DFT results

With r2SCAN+rVV10, we obtain for Rb3Mo7S14F3 in R3 (no spin) a calculated density of 4.16 g/cm^3 and a crystal binding energy relative to isolated atoms of 4.68 eV/atom. Calculations on CaFeCrO4 in Imma with GGA-PBE yield an E_f of -1.96 eV/atom. Calculations on alpha-MoCl3 in C2/m with r2SCAN meta-GGA yield a volume of 24.9 Å3/atom. When MoCl3 (C2/m) is measured, the volume is 22.22 Å³/atom (diffraction). Calculations on monoclinic AgO with HSE06 hybrid DFT yield a magnetic moment of 0.00 μB/atom. Calculations on SrZn2Sb2 in Pnma with r2SCAN meta-GGA yield a magnetic moment of 0.00 μB/atom. Calculations on β-GaO(OH) with r2SCAN+rVV10 yield a magnetic moment of 0.00 μB/atom. With DD-RSH-CAM with spin-orbit coupling, we obtain for BiSiS3 in P21/c a computed E_gap of 1.98 eV. Calculations on FeO(OH)·2H2O in P21 with r2SCAN+rVV10 yield a formation energy ΔEcp relative to the most competing phases of 57 meV/atom. With r2SCAN meta-GGA, we obtain for Cs2Pb2O5 in C2/m a calculated density of 6.40 g/cm^3, a formation energy ΔEcp relative to the most competing phases of 104 meV/atom and a crystal binding energy relative to isolated atoms of 3.50 eV/atom. With r2SCAN+rVV10, we obtain for BaPbBr4 in C2/c a calculated density of 5.04 g/cm^3, a formation energy ΔEcp relative to the most competing phases of 36 meV/atom and a crystal binding energy relative to isolated atoms of 3.65 eV/atom. Calculations on Y2Co3 in Immm with GGA-PBE yield an E_f of -0.19 eV/atom. Calculations on TaFeP in Pnma with r2SCAN meta-GGA yield an E_f of -0.73 eV/atom. Calculations on MgNi3O4 in Pm-3m with r2SCAN+U yield a calculated density of 5.99 g/cm^3 and a formation energy ΔEcp relative to the most competing phases of -7 meV/atom. With r2SCAN meta-GGA, we obtain for MgAuGa in P-62m an incompressibility of 86 GPa. With r2SCAN+rVV10, we obtain for Cs3Nb4Se12 in Cm a Se p character at EF of 95 %. With r2SCAN meta-GGA, we obtain for Li2Mn4CdAs4 in Pmm2 a magnetic moment of 0.00 μB/atom. Calculations on SrAuN in C2/m with r2SCAN meta-GGA yield a volume of 21.6 Å3/atom. With PET-MAD, harmonic (on a structure that the potential relaxed and DFT didn't), we obtain for KGeBr3 in P213 a lowest Γ-point optical phonon frequency from a machine-learned potential (negative if imaginary) of 20 1/cm, a highest Γ-point phonon frequency without LO-TO splitting (machine-learning potential) of 220 1/cm, a lowest phonon frequency at cell-doubling wavevectors from a machine-learning potential (negative if imaginary) of 11 1/cm, a MLIP minimum phonon frequency ω_min (negative if imaginary, otherwise 0) of 0 1/cm, a MLIP maximum phonon frequency of 225 1/cm and an average phonon frequency from a machine-learning interatomic potential of 92 1/cm. With r2SCAN+U, we obtain for CsFeTiO4 in R-3m a volume of 21.6 Å3/atom. Calculations on Li5Mn4O10 in C2 with r2SCAN+U yield a calculated density of 4.06 g/cm^3 and a formation energy ΔEcp relative to the most competing phases of 46 meV/atom. With r2SCAN meta-GGA, we obtain for CaPb2WO6 in R3 a calculated density of 8.45 g/cm^3, a formation energy ΔEcp relative to the most competing phases of 48 meV/atom and a crystal binding energy relative to isolated atoms of 5.45 eV/atom. Calculations on Na2ZnSn5 in C2 with r2SCAN meta-GGA yield a magnetic moment of 0.00 μB/atom. With r2SCAN+rVV10, we obtain for Al2Te5 in I4/m a volume of 31.8 Å3/atom. With r2SCAN meta-GGA, we obtain for CsNaFe2O4 in Pc a calculated density of 4.13 g/cm^3, a formation energy ΔEcp relative to the most competing phases of 52 meV/atom and a crystal binding energy relative to isolated atoms of 4.54 eV/atom. Calculations on La2Co2As in R-3m with GGA-PBE yield a site magnetic moment (max.) of 1.28 Bohr magnetons, a magnetization of 0.00 T, an abs((N_↑ − N_↓)/(N_↑ + N_↓)) at EF of 0.0 % and a min(E_non-FM) − EFM of -5 meV per magnetic atom. With HSE06 hybrid DFT, we obtain for Ba2ThO4 in C2/m a computed E_gap of 4.41 eV. Calculations on CsLi4Cl5 in F-43m with GGA-PBE yield a volume of 25.9 Å3/atom. Calculations on Cr4B9 in R3m with GGA-PBE yield an E_f of -0.38 eV/atom. With r2SCAN+rVV10, we obtain for NbTeI in C2/m a volume of 29.1 Å3/atom. With r2SCAN+rVV10, we obtain for AgInTe in Pnma a magnetic moment of 0.00 μB/atom. Calculations on MgOs2O6 in P42/mnm with r2SCAN meta-GGA yield a site magnetic moment (max.) of 1.03 Bohr magnetons, a magnetization of 0.00 T and a min(E_non-FM) − EFM of -145 meV per magnetic atom. Calculations on NiCl2 in Pnnm with r2SCAN+U+rVV10 yield a magnetic moment of 0.00 μB/atom.